Relaxed structures from a DFT study of BP (F-43m) with Te on 3.12% of the P sites (1.3×10²¹ cm⁻³); periodic array of neutral dopants, at the undoped r2SCAN lattice

They can include metastable forms, forms that only their symmetry keeps from distorting, and reference structures, such as a clean host or a free molecule. Many lattices were held, and may come from another functional.

A doped cell (32 B, 31 P and 1 Te atoms), relaxed in r2SCAN on the undoped crystal's lattice:
64
Lattice="9.0723 0 0 0 9.0723 0 0 0 9.0723" pbc="T T T"
B 9.069 0.004 0
B 6.805 2.268 0
B 4.535 4.538 0.003
B 2.267 6.806 0.003
P 1.165 1.137 1.104
P 5.636 1.135 1.104
P 3.404 3.407 1.135
P 7.938 3.437 1.104
P 1.135 5.675 1.134
P 5.666 5.669 1.135
P 3.398 7.937 1.135
P 7.936 7.907 1.104
B 0.119 2.391 2.151
B 6.682 8.954 2.151
B 2.27 0.004 2.273
B 4.532 2.268 2.273
B 6.805 4.541 2.273
B 2.283 4.554 2.268
B 4.519 6.791 2.268
B 9.069 6.803 2.273
P 3.401 1.136 3.405
Te 7.937 1.136 3.406
P 1.166 3.437 3.404
P 5.636 3.437 3.407
P 3.401 5.672 3.406
P 7.937 5.672 3.405
P 1.165 7.907 3.407
P 5.636 7.907 3.404
B 4.531 0.004 4.537
B 2.27 2.268 4.537
B 9.069 4.541 4.537
B 4.519 4.554 4.543
B 2.282 6.791 4.543
B 6.805 6.803 4.537
B 6.682 2.391 4.66
B 0.119 8.954 4.66
P 1.166 1.135 5.707
P 5.636 1.137 5.707
P 3.397 3.407 5.677
P 7.936 3.437 5.707
P 1.135 5.669 5.676
P 5.666 5.676 5.677
P 3.404 7.938 5.676
P 7.938 7.907 5.706
B 6.805 0.004 6.811
B 4.519 2.273 6.824
B 9.069 2.268 6.811
B 2.267 4.538 6.808
B 6.8 4.554 6.824
B 0.002 6.79 6.823
B 4.534 6.806 6.808
B 2.283 9.071 6.824
P 3.401 1.136 7.942
P 7.937 1.136 7.941
P 1.135 3.407 7.938
P 5.666 3.407 7.945
P 3.401 5.672 7.942
P 7.937 5.672 7.942
P 1.135 7.937 7.945
P 5.666 7.938 7.938
B 2.282 2.273 9.06
B 0.002 4.554 9.06
B 6.8 6.791 9.06
B 4.519 9.071 9.06
